First-principles data

Compound & Symmetry & System & experiment & Theory & Remark & Magnetic moment [Bohr magnetons per atom] \\
\hline
OsNa₂Cl₆ & No. 148 & (0001) plane strained biaxially by -1.5%, remaining dimensions unchanged & - & optPBE-vdW & - & 0.22 \\
ZnFe₈Nb₃ & No. 156 & - & - & HSE06 & not the ground state & 1.52 \\
FeGa & No. 123 & keeping the PtFe lattice & - & PBEsol & - & 0.00 \\
Sn₃NiEu & No. 107 & - & - & PBEsol & - & 1.38 \\
UAs & Fm-3m & - & - & r2SCAN+SOC & - & 1.14 \\
Cr5NiTe8 & P2/m & -1.5% biaxial strain in the (001) plane, other dimensions held & - & PBEsol & - & 1.00 \\
AlRh₃Gd₂ & No. 166 & - & - & HSE06 & - & 2.37 \\
PtCoFe₂ & No. 139 & - & - & vdW-DF2 & - & 1.84 \\
MnC2N2S2 & C2/m & spins parallel & - & B3PW91 & - & 0.71 \\
MnP & No. 62 & - & saturation moment per atom = 0.65 μB (single crystal, 0 K) & LDA & - & 0.50 \\
EuBa₂Sb₂ & No. 164 & - & - & HSE06 & - & 1.40 \\
AlFeLa₂O₆ & No. 12 & under biaxial strain of +3% in the (001) plane & - & r²SCAN & - & 0.50 \\
MoBaSe₃ & No. 194 & - & - & HSE12s & - & 0.32 \\
CuS2C2O6F6 & P-1 & - & - & r2SCAN+D3(BJ) & - & 0.06 \\
Al₂Mn₂Si & No. 164 & - & - & r²SCAN & - & 0.96 \\
ZrMn6Ge6 & P6/mmm & spins parallel & - & rVV10 & - & 0.92 \\
Ta3Nb2CrC6 & P3m1 & - & - & PBEsol & - & 0.13 \\
CrRbS₂O₈ & No. 147 & shear strain of +3.6% between the [0001] and [11̄00] directions & unstrained CrRbS2O8 (P-3): saturation moment per atom = 0.25 μB (powder, 1.8 K, magnetisation against field) & PBEsol & - & 0.25 \\
Al₅Co₆Si & No. 65 & - & - & PBEsol & - & 0.10 \\
RuZrSr₂O₆ & No. 225 & - & - & PBEsol & - & 0.20 \\
MnTe & No. 216 & under biaxial strain of +0.75% in the (111) plane & - & MS-PBEl & - & 2.50 \\
Ni & No. 225 & uniaxial [111] strain of +1.5% & unstrained Ni (Fm-3m): saturation moment per atom = 0.6 μB (bulk value) & TPSS & - & 0.65 \\
Nb2FeNi9 & P4/mmm & - & - & HSE06 & - & 0.51 \\
MnTiO₄ & No. 14 & under biaxial strain of +2% in the (001) plane & - & r²SCAN & - & 0.00 \\